- MgZn2-type YbMg2: PBEsol volume 27.2 Å³ per atom [experiment: volume 28.33 Å³/atom (diffraction)]
- Mo1 S3 Se1 W1, 2D sheet, +0.8% in-plane uniaxial strain perpendicular to the shortest lattice vector: PBE0@PBE (remark: doubtful) valence band maximum below the vacuum level 6.45 eV
- Cd1 Pd5 Se1 (space group P4/mmm): PBE calculated band gap 0.00 eV
- Ga1 Ir4 Zr1 (space group F-43m): LDA formation energy per atom -0.25 eV atom⁻¹
- 1T-SnSe2 (space group P-3m1), +1.5% uniaxial strain along [11-20], other dimensions held: GW (G0W0@PBE) calculated band gap 0.71 eV [experiment: unstrained SnSe2 (P-3m1): band gap 1.2 eV (300 K, optical absorption)]
- Nb3 O8 Ti1 (space group Immm), 16 GPa: r2SCAN density of states within about 0.4 eV of the Fermi energy 0.322 states/eV per atom
- Ga6PAs2Sb3 (space group P3m1): PBE volume 26.4 Å³ per atom
- Al1 As1 In1 P1 (space group P3m1), uniaxially strained by +4.5% along [11-20], zero transverse strain: PET-MAD-S 1.6 (machine-learned potential) lowest zone-centre optic mode frequency (negative when imaginary) 77.30 1/cm
- B2 N1 P1 (space group R3m): PET-MAD-S 1.6 (machine-learned potential) elastic constant C44 177.6 GPa
- Hg1 Li1 (space group R-3m): PET-MAD-S 1.6 (machine-learned potential) formation energy per atom -0.26 eV atom⁻¹ [experiment: Hg1 Li1 (Pm-3m): formation enthalpy -88 kJ/mol]
- Mo3 S8 W1 (space group Pmm2), (010) biaxial strain, ε∥ = +2%, ε⊥ = 0: PET-OMAD-S+D3(BJ) (machine-learned potential) E_strained − E_unstrained 12.34 meV/atom, mean in-plane normal stress in the tension-positive convention 5.790 GPa
- B2 Fe3 Ni1 (space group Fmm2), -3% [001] uniaxial strain: PBEsol (remark: doubtful) E_strained − E_unstrained 8.510 meV/atom
- F2 Hf1 I2 (space group Cmmm): PBE+D3(BJ) average electron effective mass 1.16 m₀
- N7 Nb4 Ta3 (space group I4/mmm), I4/mmm-ordered, unlike-pair fraction 38%: PET-OMat-S (machine-learned potential) volume 11.0 Å³ per atom
- Cd4 Mg2 S5 Te1 (space group P3m1): PBE volume 26.7 Å³ per atom
- N1 Se1 Ta1 (space group P21/c), +1.6% [010] uniaxial strain: PBEsol volume 14.4 Å³ per atom
- N6 Ti5 Zr1 (space group C2/m), uniaxially strained by +2.4% along [100], zero transverse strain: revTPSS calculated band gap 0.00 eV
- H4 K2 Mg1 (space group I4/mmm): r2SCAN calculated band gap 4.03 eV
- CuGeAl2Se5 (space group P3m1): rev-vdW-DF2 formation energy per atom -0.51 eV atom⁻¹
- Mo4 N6 W1 Zr1 (space group P3m1), +2.4% [1-100] uniaxial strain: PBEsol volume 10.3 Å³ per atom
- Al1 In2 N1 P2 (space group P3m1): MACE-MPA-0 (machine-learned potential) GH 33.93 GPa, Hill Young's modulus EH 89.39 GPa, elastic constant C11 140.4 GPa, elastic constant C12 56.74 GPa, elastic constant C13 48.43 GPa, elastic constant C33 145.5 GPa
- SnReS4 (space group P3m1), at 1.5 GPa: LDA (VWN) density of states within about 0.2 eV of the Fermi energy 0.540 states/eV per atom, spin polarization near the Fermi level 46.63 %, largest atomic spin magnetic moment 0.518 μ_B
- Cd1 S3 Zn2 (space group P3m1), (0001) in-plane biaxial strain of +1.2%: PBE (remark: without LO-TO splitting) highest phonon wavenumber at q = 0 (without LO–TO splitting) 320 1/cm
- CdAs2O6 (space group P-31m), +2% biaxial strain in the (0001) plane: PBEsol strain perpendicular to the (0001) plane -1.719 %
- Cd5 Mg3 Se2 Te6 (space group R3m): r²SCAN+rVV10 average electron effective mass 0.20 m₀
- Co2 Pd1 Pt1 Si2 (space group P-4m2), +4.5% [001] uniaxial strain: PBE average strain perpendicular to the loading direction -1.080 %
- Ag1 Al5 Co1 (space group Cm): MACE-MPA-0 (machine-learned potential) lowest zone-centre optic mode frequency (negative when imaginary) 61.01 1/cm
- Bi1 Pb11 (space group Pmm2), +1.6% [001] uniaxial strain: PBEsol volume 30.0 Å³ per atom
- cubic perovskite BaZrO3, -0.8% [110] uniaxial strain: HSE06@PBE calculated band gap 5.00 eV [experiment: unstrained BaZrO3 (cubic perovskite, Pm-3m): band gap 5.33 eV]
- InBAs2 (space group R3m): r²SCAN+D4 density of states within about 0.2 eV of the Fermi energy 0.051 states/eV per atom
- As1 Bi2 O8 V1 (space group I-4): PBEsol formation energy per atom -1.72 eV atom⁻¹
- MnGa2S4 (space group I-4), spins alternating (101) planes: HSE06 largest atomic spin magnetic moment 4.392 μ_B